orthorhombic Mn2GeO5 (Cmc21) by DFT-r2SCAN -> largest spin moment on one atom 3.840 μB
Ca2ScTaO6 (P4/mmm) by r²SCAN+D3(BJ) -> lowest optical phonon at the zone centre (negative if imaginary) -131.7 cm⁻¹
monoclinic Ga5AlP6 (Cm) by GW (G₀W₀@PBE) -> computed smallest direct gap 2.545 eV
rhombohedral ZrGeO4 (R-3m) by DFT (LDA) -> electron effective mass 0.85 m_e
rhombohedral MgZn3SnO6 (R3m) by DFT-PBE -> lattice constant a 3.383 Å, lattice constant c 40.99 Å, density 5.335 g/cm³, mean distance to the nearest neighbour 2.023 Å
rhombohedral CoB12C2 (R-3m) by DFT-PBE -> largest spin moment on one atom 1.660 μB
trigonal Zn3SeTe2 (P3m1) by DFT-PBEsol -> computed band gap 0.46 eV
ellisite (Tl3AsS3), at a pressure of 6 GPa by PET-OMAD-S (machine-learned potential) -> volume 22.0 Å³/atom [experiment: Tl3AsS3 (R3m) at ambient pressure: volume = 26.41 Å³/atom (diffraction)]
trigonal SrCd2Sb2 (P-3m1) by DFT-PBE -> volume 31.4 Å³/atom [experiment: volume = 30.04 Å³/atom (diffraction)]
orthorhombic YScInN3 (Imm2) by DFT (LDA) -> shear modulus (Hill average) 110.9 GPa, Young's modulus (Hill average) 279.5 GPa, Poisson's ratio (Hill average) 0.260, longitudinal speed of sound in a polycrystal 7.271 km/s, transverse speed of sound in a polycrystal 4.139 km/s
monoclinic ScAl2BN4 (Pm) by PET-OMAD-S (machine-learned potential) -> formation energy -1.22 eV/atom
orthorhombic CaCdAsI (Pmm2) by PET-MAD-S 1.6 (machine-learned potential) -> formation energy -0.91 eV/atom